| formula | symmetry | theory | remark | result | experiment |
|---|---|---|---|---|---|
| Co3(P2O7)2 | P21/c | r2SCAN+U | without scattering by spins | a-axis lattice thermal conductivity κ_lat at 300 K (r2SCAN+U, phonon BTE) 2.31 W m-1 K-1; κ_lat,b (300 K, BTE, r²SCAN+U) 1.34 W m-1 K-1; lattice thermal conductivity along the c axis at 300 K (BTE, r2SCAN+U) 2.36 W m-1 K-1; largest eigenvalue of κ_lat (r2SCAN+U, phonon BTE, T = 300 K) 2.45 W m-1 K-1; orientation-averaged κph at 300 K with all elements monoisotopic (Boltzmann transport, r2SCAN with a Hubbard U correction) 2.02 W m-1 K-1 | - |
| Ca3Mn2O7 | Cmc21 | r2SCAN+U | without scattering by spins | a-axis lattice thermal conductivity κ_lat at 300 K (r2SCAN+U, phonon BTE) 4.35 W m-1 K-1; κ_lat,b (300 K, BTE, r²SCAN+U) 4.64 W m-1 K-1; lattice thermal conductivity along the c axis at 300 K (BTE, r2SCAN+U) 4.96 W m-1 K-1; largest eigenvalue of κ_lat (r2SCAN+U, phonon BTE, T = 300 K) 4.96 W m-1 K-1; orientation-averaged κph at 300 K with all elements monoisotopic (Boltzmann transport, r2SCAN with a Hubbard U correction) 4.66 W m-1 K-1 | - |
| orthorhombic YMnO3 | Pnma | r2SCAN+U | without scattering by spins | a-axis lattice thermal conductivity κ_lat at 300 K (r2SCAN+U, phonon BTE) 4.97 W m-1 K-1; κ_lat,b (300 K, BTE, r²SCAN+U) 6.63 W m-1 K-1; lattice thermal conductivity along the c axis at 300 K (BTE, r2SCAN+U) 5.86 W m-1 K-1; largest eigenvalue of κ_lat (r2SCAN+U, phonon BTE, T = 300 K) 6.63 W m-1 K-1; orientation-averaged κph at 300 K with all elements monoisotopic (Boltzmann transport, r2SCAN with a Hubbard U correction) 5.84 W m-1 K-1 | - |
| YMoO3 | Pnma | r2SCAN+U+rVV10 | without scattering by spins | a-axis lattice thermal conductivity κ_lat at 300 K (r2SCAN+U, phonon BTE) 2.46 W m-1 K-1; κ_lat,b (300 K, BTE, r²SCAN+U) 2.24 W m-1 K-1; lattice thermal conductivity along the c axis at 300 K (BTE, r2SCAN+U) 1.88 W m-1 K-1; orientation-averaged κph at 300 K with all elements monoisotopic (Boltzmann transport, r2SCAN with a Hubbard U correction) 2.22 W m-1 K-1; largest eigenvalue of κ_lat (r2SCAN+U, phonon BTE, T = 300 K) 2.46 W m-1 K-1 | - |
| FeZrSbO6 | P312 | r2SCAN+U | without scattering by spins | a-axis lattice thermal conductivity κ_lat at 300 K (r2SCAN+U, phonon BTE) 12.77 W m-1 K-1; κ_lat,b (300 K, BTE, r²SCAN+U) 12.77 W m-1 K-1; lattice thermal conductivity along the c axis at 300 K (BTE, r2SCAN+U) 13.04 W m-1 K-1; largest eigenvalue of κ_lat (r2SCAN+U, phonon BTE, T = 300 K) 13.04 W m-1 K-1; orientation-averaged κph at 300 K with all elements monoisotopic (Boltzmann transport, r2SCAN with a Hubbard U correction) 12.97 W m-1 K-1 | - |
| cubic strontium manganite | - | r2SCAN+U | without scattering by spins | a-axis lattice thermal conductivity κ_lat at 300 K (r2SCAN+U, phonon BTE) 8.24 W m-1 K-1; κ_lat,b (300 K, BTE, r²SCAN+U) 8.24 W m-1 K-1; lattice thermal conductivity along the c axis at 300 K (BTE, r2SCAN+U) 8.24 W m-1 K-1; largest eigenvalue of κ_lat (r2SCAN+U, phonon BTE, T = 300 K) 8.24 W m-1 K-1; orientation-averaged κph at 300 K with all elements monoisotopic (Boltzmann transport, r2SCAN with a Hubbard U correction) 8.25 W m-1 K-1 | - |
| Sr12Mn6O23 | P-1 | r2SCAN+U | without scattering by spins | a-axis lattice thermal conductivity κ_lat at 300 K (r2SCAN+U, phonon BTE) 6.39 W m-1 K-1; κ_lat,b (300 K, BTE, r²SCAN+U) 5.78 W m-1 K-1; lattice thermal conductivity along the c axis at 300 K (BTE, r2SCAN+U) 5.65 W m-1 K-1; largest eigenvalue of κ_lat (r2SCAN+U, phonon BTE, T = 300 K) 6.60 W m-1 K-1; orientation-averaged κph at 300 K with all elements monoisotopic (Boltzmann transport, r2SCAN with a Hubbard U correction) 5.85 W m-1 K-1 | - |
| CuTaO3 | C2/m | r2SCAN+U | - | a-axis lattice thermal conductivity κ_lat at 300 K (r2SCAN+U, phonon BTE) 3.50 W m-1 K-1; κ_lat,b (300 K, BTE, r²SCAN+U) 2.38 W m-1 K-1; lattice thermal conductivity along the c axis at 300 K (BTE, r2SCAN+U) 3.45 W m-1 K-1; largest eigenvalue of κ_lat (r2SCAN+U, phonon BTE, T = 300 K) 5.10 W m-1 K-1; phonon mean free path at 50% cumulative lattice thermal conductivity at 300 K (BTE, r2SCAN+U) 45.6 nm; orientation-averaged κph at 300 K with all elements monoisotopic (Boltzmann transport, r2SCAN with a Hubbard U correction) 3.10 W m-1 K-1 | - |
| inverse spinel nickel ferrite | Imma | r2SCAN+U | without scattering by spins | a-axis lattice thermal conductivity κ_lat at 300 K (r2SCAN+U, phonon BTE) 29.84 W m-1 K-1; κ_lat,b (300 K, BTE, r²SCAN+U) 29.43 W m-1 K-1; lattice thermal conductivity along the c axis at 300 K (BTE, r2SCAN+U) 27.74 W m-1 K-1; largest eigenvalue of κ_lat (r2SCAN+U, phonon BTE, T = 300 K) 29.84 W m-1 K-1; orientation-averaged κph at 300 K with all elements monoisotopic (Boltzmann transport, r2SCAN with a Hubbard U correction) 29.29 W m-1 K-1 | NiFe2O4 (Fd-3m): thermal conductivity 12.3 W/(m K) (polycrystal, 93.3% dense, 300 K, laser flash diffusivity) |
| Ni3Mo2O8(TeO3) | C2/m | r2SCAN+U | without scattering by spins | a-axis lattice thermal conductivity κ_lat at 300 K (r2SCAN+U, phonon BTE) 5.38 W m-1 K-1; κ_lat,b (300 K, BTE, r²SCAN+U) 4.92 W m-1 K-1; lattice thermal conductivity along the c axis at 300 K (BTE, r2SCAN+U) 3.87 W m-1 K-1; largest eigenvalue of κ_lat (r2SCAN+U, phonon BTE, T = 300 K) 5.54 W m-1 K-1; orientation-averaged κph at 300 K with all elements monoisotopic (Boltzmann transport, r2SCAN with a Hubbard U correction) 4.82 W m-1 K-1 | - |
| NiV2O6 | P-1 | r2SCAN+U+rVV10 | without scattering by spins | a-axis lattice thermal conductivity κ_lat at 300 K (r2SCAN+U, phonon BTE) 7.38 W m-1 K-1; κ_lat,b (300 K, BTE, r²SCAN+U) 6.29 W m-1 K-1; lattice thermal conductivity along the c axis at 300 K (BTE, r2SCAN+U) 6.93 W m-1 K-1; orientation-averaged κph at 300 K with all elements monoisotopic (Boltzmann transport, r2SCAN with a Hubbard U correction) 6.82 W m-1 K-1; largest eigenvalue of κ_lat (r2SCAN+U, phonon BTE, T = 300 K) 7.91 W m-1 K-1 | - |
| La2MnTiO6 | P21/c | r2SCAN+U | without scattering by spins | a-axis lattice thermal conductivity κ_lat at 300 K (r2SCAN+U, phonon BTE) 3.73 W m-1 K-1; κ_lat,b (300 K, BTE, r²SCAN+U) 2.82 W m-1 K-1; lattice thermal conductivity along the c axis at 300 K (BTE, r2SCAN+U) 3.86 W m-1 K-1; largest eigenvalue of κ_lat (r2SCAN+U, phonon BTE, T = 300 K) 3.87 W m-1 K-1; orientation-averaged κph at 300 K with all elements monoisotopic (Boltzmann transport, r2SCAN with a Hubbard U correction) 3.43 W m-1 K-1 | - |
| Mg2Ni2Ta2O9 | P-3c1 | r2SCAN+U | without scattering by spins | a-axis lattice thermal conductivity κ_lat at 300 K (r2SCAN+U, phonon BTE) 7.94 W m-1 K-1; κ_lat,b (300 K, BTE, r²SCAN+U) 7.94 W m-1 K-1; lattice thermal conductivity along the c axis at 300 K (BTE, r2SCAN+U) 8.54 W m-1 K-1; largest eigenvalue of κ_lat (r2SCAN+U, phonon BTE, T = 300 K) 8.54 W m-1 K-1; orientation-averaged κph at 300 K with all elements monoisotopic (Boltzmann transport, r2SCAN with a Hubbard U correction) 8.20 W m-1 K-1 | - |
| Mg30FeNbO32 | P4/mmm | r2SCAN+U | without scattering by spins | a-axis lattice thermal conductivity κ_lat at 300 K (r2SCAN+U, phonon BTE) 18.90 W m-1 K-1; κ_lat,b (300 K, BTE, r²SCAN+U) 18.53 W m-1 K-1; lattice thermal conductivity along the c axis at 300 K (BTE, r2SCAN+U) 18.63 W m-1 K-1; largest eigenvalue of κ_lat (r2SCAN+U, phonon BTE, T = 300 K) 18.90 W m-1 K-1; orientation-averaged κph at 300 K with all elements monoisotopic (Boltzmann transport, r2SCAN with a Hubbard U correction) 19.25 W m-1 K-1 | - |
| Ba3Fe2TiO8 | Ama2 | r2SCAN+U | without scattering by spins | a-axis lattice thermal conductivity κ_lat at 300 K (r2SCAN+U, phonon BTE) 2.24 W m-1 K-1; κ_lat,b (300 K, BTE, r²SCAN+U) 2.95 W m-1 K-1; lattice thermal conductivity along the c axis at 300 K (BTE, r2SCAN+U) 2.75 W m-1 K-1; largest eigenvalue of κ_lat (r2SCAN+U, phonon BTE, T = 300 K) 2.95 W m-1 K-1; orientation-averaged κph at 300 K with all elements monoisotopic (Boltzmann transport, r2SCAN with a Hubbard U correction) 2.65 W m-1 K-1 | - |
| CoGa2O4 | Fd-3m | r2SCAN+U | without scattering by spins | a-axis lattice thermal conductivity κ_lat at 300 K (r2SCAN+U, phonon BTE) 24.15 W m-1 K-1; κ_lat,b (300 K, BTE, r²SCAN+U) 24.15 W m-1 K-1; lattice thermal conductivity along the c axis at 300 K (BTE, r2SCAN+U) 24.15 W m-1 K-1; largest eigenvalue of κ_lat (r2SCAN+U, phonon BTE, T = 300 K) 24.15 W m-1 K-1; orientation-averaged κph at 300 K with all elements monoisotopic (Boltzmann transport, r2SCAN with a Hubbard U correction) 24.29 W m-1 K-1 | thermal conductivity 13.4 W/(m K) (spinel, single crystal, 298 K) |
| Mn3WO6 | R-3 | r2SCAN+U | without scattering by spins | a-axis lattice thermal conductivity κ_lat at 300 K (r2SCAN+U, phonon BTE) 2.11 W m-1 K-1; κ_lat,b (300 K, BTE, r²SCAN+U) 2.11 W m-1 K-1; lattice thermal conductivity along the c axis at 300 K (BTE, r2SCAN+U) 1.82 W m-1 K-1; largest eigenvalue of κ_lat (r2SCAN+U, phonon BTE, T = 300 K) 2.11 W m-1 K-1; orientation-averaged κph at 300 K with all elements monoisotopic (Boltzmann transport, r2SCAN with a Hubbard U correction) 2.01 W m-1 K-1 | - |
| Cu6CoO8Cl | Fm-3m | r2SCAN+U | without scattering by electrons or spins; metallic, and in good metals electrons carry most of the heat; the lattice part leaves out scattering by electrons, so may be too high | a-axis lattice thermal conductivity κ_lat at 300 K (r2SCAN+U, phonon BTE) 11.23 W m-1 K-1; κ_lat,b (300 K, BTE, r²SCAN+U) 11.23 W m-1 K-1; lattice thermal conductivity along the c axis at 300 K (BTE, r2SCAN+U) 11.23 W m-1 K-1; largest eigenvalue of κ_lat (r2SCAN+U, phonon BTE, T = 300 K) 11.23 W m-1 K-1; orientation-averaged κph at 300 K with all elements monoisotopic (Boltzmann transport, r2SCAN with a Hubbard U correction) 11.42 W m-1 K-1 | - |
| tetragonal spinel Cu2GeO4 | - | r2SCAN+U | without scattering by spins | a-axis lattice thermal conductivity κ_lat at 300 K (r2SCAN+U, phonon BTE) 25.30 W m-1 K-1; κ_lat,b (300 K, BTE, r²SCAN+U) 25.30 W m-1 K-1; lattice thermal conductivity along the c axis at 300 K (BTE, r2SCAN+U) 6.60 W m-1 K-1; largest eigenvalue of κ_lat (r2SCAN+U, phonon BTE, T = 300 K) 25.30 W m-1 K-1; orientation-averaged κph at 300 K with all elements monoisotopic (Boltzmann transport, r2SCAN with a Hubbard U correction) 19.42 W m-1 K-1 | - |
| La3FeO6 | Cmc21 | r2SCAN+U | without scattering by spins | a-axis lattice thermal conductivity κ_lat at 300 K (r2SCAN+U, phonon BTE) 2.93 W m-1 K-1; κ_lat,b (300 K, BTE, r²SCAN+U) 2.50 W m-1 K-1; lattice thermal conductivity along the c axis at 300 K (BTE, r2SCAN+U) 3.95 W m-1 K-1; largest eigenvalue of κ_lat (r2SCAN+U, phonon BTE, T = 300 K) 3.95 W m-1 K-1; orientation-averaged κph at 300 K with all elements monoisotopic (Boltzmann transport, r2SCAN with a Hubbard U correction) 3.13 W m-1 K-1 | - |
| CeCdV2O8 | I-4m2 | r2SCAN+U | - | a-axis lattice thermal conductivity κ_lat at 300 K (r2SCAN+U, phonon BTE) 2.76 W m-1 K-1; κ_lat,b (300 K, BTE, r²SCAN+U) 2.76 W m-1 K-1; lattice thermal conductivity along the c axis at 300 K (BTE, r2SCAN+U) 2.88 W m-1 K-1; largest eigenvalue of κ_lat (r2SCAN+U, phonon BTE, T = 300 K) 2.88 W m-1 K-1; phonon mean free path at 50% cumulative lattice thermal conductivity at 300 K (BTE, r2SCAN+U) 9.9 nm; orientation-averaged κph at 300 K with all elements monoisotopic (Boltzmann transport, r2SCAN with a Hubbard U correction) 2.81 W m-1 K-1 | - |
| stranskiite (CuZn2(AsO4)2) | - | r2SCAN+U | without scattering by spins | a-axis lattice thermal conductivity κ_lat at 300 K (r2SCAN+U, phonon BTE) 7.33 W m-1 K-1; κ_lat,b (300 K, BTE, r²SCAN+U) 6.09 W m-1 K-1; lattice thermal conductivity along the c axis at 300 K (BTE, r2SCAN+U) 4.54 W m-1 K-1; largest eigenvalue of κ_lat (r2SCAN+U, phonon BTE, T = 300 K) 7.63 W m-1 K-1; orientation-averaged κph at 300 K with all elements monoisotopic (Boltzmann transport, r2SCAN with a Hubbard U correction) 5.86 W m-1 K-1 | - |
| FeIrBr6 | P-31c | r2SCAN+U+rVV10 | without scattering by spins | a-axis lattice thermal conductivity κ_lat at 300 K (r2SCAN+U, phonon BTE) 3.63 W m-1 K-1; κ_lat,b (300 K, BTE, r²SCAN+U) 3.63 W m-1 K-1; lattice thermal conductivity along the c axis at 300 K (BTE, r2SCAN+U) 0.78 W m-1 K-1; orientation-averaged κph at 300 K with all elements monoisotopic (Boltzmann transport, r2SCAN with a Hubbard U correction) 2.69 W m-1 K-1; phonon thermal conductivity at 300 K in the direction of best heat conduction, from r2SCAN+U with van der Waals interactions 3.6 W m-1 K-1 | - |
| pyroxene SrCoGe2O6 | - | r2SCAN+U | without scattering by spins | a-axis lattice thermal conductivity κ_lat at 300 K (r2SCAN+U, phonon BTE) 5.08 W m-1 K-1; κ_lat,b (300 K, BTE, r²SCAN+U) 4.17 W m-1 K-1; lattice thermal conductivity along the c axis at 300 K (BTE, r2SCAN+U) 5.33 W m-1 K-1; largest eigenvalue of κ_lat (r2SCAN+U, phonon BTE, T = 300 K) 5.67 W m-1 K-1; orientation-averaged κph at 300 K with all elements monoisotopic (Boltzmann transport, r2SCAN with a Hubbard U correction) 4.94 W m-1 K-1 | - |